## PbCoS2 in P4/nmm, spins antiparallel between neighbouring (100) planes
GGA-PBEsol results
volume: 18.5 Å³/atom

## Ta8Ru in I4/mmm, -1.5% equibiaxial strain in (100)
PET-OMAD-S (machine-learned potential) results
volume: 16.9 Å³/atom

## Tl2SeCl4Br2 in I4/mmm
r²SCAN results
volume: 28.5 Å³/atom

## TiGaBr6 in R-3
r²SCAN results
volume: 26.9 Å³/atom

## AlTaO4 in P1
PET-MAD-S 1.6+D3(BJ) (machine-learned potential) results
volume: 10.1 Å³/atom
experiment: AlTaO4 (C2/m): volume 11.73 Å³/atom (diffraction)

## TiCoPtAl in I-4m2
r²SCAN+rVV10 results
volume: 13.5 Å³/atom

## IrPTe in Pmn21
optB88-vdW results
volume: 20.1 Å³/atom

## MgIn2SiN4 in I-42m, +1.6% biaxial strain in the (001) plane
GGA-PBEsol results
volume: 13.0 Å³/atom

## Sr4NbSb3O14 in Cm, +2% biaxial strain in the (001) plane
GGA-PBEsol results
volume: 14.4 Å³/atom

## V2Nb2CN in P3m1
r²SCAN results
volume: 12.3 Å³/atom

## bismuth phosphate (BiPO4) in I41/a
GGA-PBEsol results
volume: 11.7 Å³/atom
experiment: BiPO4 (P21/m): volume 13.44 Å³/atom (diffraction)

## Sc6Ru4FeCo in P4/mmm, +1% strain applied along the [100] axis
r²SCAN results
remark: doubtful
volume: 16.4 Å³/atom

## IrCo2Cu2Al5 in C2/m
GGA-PBEsol results
volume: 13.4 Å³/atom

## thortveitite-type Sc2Ge2O7 in C2/m, at 12 GPa
HSE results
volume: 11.6 Å³/atom

## Sr4CaZn in P4/mmm
r²SCAN+D3(BJ) results
volume: 43.5 Å³/atom

## HfSnO4 in P-4m2
r²SCAN results
volume: 11.2 Å³/atom

## VCd3 in Pm-3m, -1% uniaxial strain along [110]
MACE-MPA-0 (machine-learned potential) results
remark: not the ground state
volume: 19.7 Å³/atom

## Ba3SSe2 in P-3m1
GGA-PBEsol results
volume: 34.1 Å³/atom

## MoCo3Si2 in P4/mmm
r²SCAN results
volume: 11.2 Å³/atom

## MnCo2Ge in Fm-3m, +1.6% equibiaxial strain in (001)
r²SCAN results
volume: 11.7 Å³/atom

## CS2 in P42/mnm, at 4.5 GPa
rVV10 results
volume: 19.9 Å³/atom

## Pb2STe in P-1
PET-OMat-S (machine-learned potential) results
volume: 31.1 Å³/atom

## HgBe6Te7 in I-4m2
MACE-MPA-0 (machine-learned potential) results
volume: 24.7 Å³/atom

## Zn3Hg2S4Te in Imm2, -0.8% biaxial strain in the (001) plane
PET-MAD-S 1.6 (machine-learned potential) results
volume: 23.5 Å³/atom

## In2B2N3As in Imm2
r²SCAN+rVV10 results
volume: 13.2 Å³/atom

## WMoTe4 in Amm2
rev-vdW-DF2 results
volume: 26.1 Å³/atom

## Sc4RuFe in I422, pressure: 4 GPa
HSE results
volume: 18.5 Å³/atom

## C16H22Br6F2N2Pb in P-1
LDA results
volume: 11.5 Å³/atom

## YAgAl in Imm2
r²SCAN results
volume: 21.5 Å³/atom

## Ca2PdGa3Al4 in P-4m2
WC results
volume: 19.5 Å³/atom

## Pd2Pt4Ge3 in Amm2, -1% uniaxial strain along [010]
r²SCAN results
volume: 15.3 Å³/atom

## C14H14N4O6 in P-1, pressure: 3 GPa
r²SCAN+rVV10 results
volume: 7.7 Å³/atom
experiment: C14H14N4O6 (P-1) at ambient pressure: volume 9.58 Å³/atom (150 K, diffraction)